Calculated properties

Li2AgAsSe2S2 in Fmm2, orthorhombic
functional: PET-MAD-S 1.6 (machine-learned potential)
S-wave velocity of the polycrystalline material: 1.877 km s⁻¹
θ_D from the mean sound velocity: 222.3 K

InGe6Te8 in R-3, rhombohedral
functional: HSE06 hybrid DFT
D(E) averaged from about 0.4 eV below to about 0.4 eV above E_F: 0.295 states/eV per atom

AgNO3 in R-3c, rhombohedral, point defect Cd(Ag), 1 of 6 replaced
functional: HSE06 hybrid DFT
calculated largest gap near E_F: 3.046 eV
calculated occupied-unoccupied gap: 0.000 eV

orthorhombic SnSe in Pnma, orthorhombic, 2D slab, 3L
functional: rev-vdW-DF2
m_e*: 0.13 m_e

Cu3Au-type TiIr3, point defect In(Ir), 1 of 24 replaced
functional: HSE06 hybrid DFT
substitution energy E_sub: 0.74 eV

MgGeP2 in I-42d, F substituting for P, 1 in 20
functional: WC
calculated largest gap near E_F: 0.804 eV
calculated occupied-unoccupied gap: 0.804 eV
experiment: undoped MgGeP2 (sphalerite, F-43m): band gap = 2.0 eV

WPt2Ni in I4/mmm, (100) surface, 7.6 Å film
functional: r2SCAN meta-GGA
average nearest-neighbour interatomic distance: 2.565 Å
film thickness (nucleus to nucleus): 5.744 Å
minimum interatomic distance: 2.461 Å

Hf2Zn in I4/mmm, tetragonal, (100) slab, 8.0 Å thick film
functional: HSE06 hybrid DFT
calculated VBM–CBM gap: 0.00 eV

TiZn3 in P63/mmc, hexagonal, (0001) slab, 10.7 Å thick film
functional: MS0
workfunction: 3.99 eV

YBiO4 in P2/c, (001) surface, 5.4 Å film
functional: DFT-LDA
valence band maximum below the vacuum level: 7.49 eV

Sr2HgAsSb in Cmc21, orthorhombic, (100) slab, 6.9 Å thick film
functional: HSE06 hybrid DFT
valence band maximum below the vacuum level: 4.29 eV

NaAg3ZrSe3S in R3m, rhombohedral
functional: HSE06 hybrid DFT
θ_D from the mean sound velocity: 175.2 K

skippenite (Bi2Se2Te), point defect S(Se), 1 of 14 replaced
functional: PBEsol+D3(BJ)
calculated largest gap near E_F: 0.710 eV
calculated occupied-unoccupied gap: 0.710 eV
experiment: undoped Bi2Se2Te (alloy, R-3m): band gap = 0.25 eV (ARPES at 10-80 K)

Ca2AuAg in Fm-3m, cubic, neutral point defect V(Ag), 32-atom simulation cell
functional: r2SCAN meta-GGA
average outward movement of the atoms coordinating the defect site: -0.012 Å
maximum atomic displacement in the host lattice: 0.016 Å

BaCdBiF in P4/nmm, (100) surface, 4.6 Å film
functional: HSE06 hybrid DFT
valence band maximum below the vacuum level: 3.59 eV

Ca3Pd4Al4 in I-42m, neutral Pd vacancy, 33-atom cell
functional: HSE06 hybrid DFT
D(E) averaged from about 0.4 eV below to about 0.4 eV above E_F: 0.384 states/eV per atom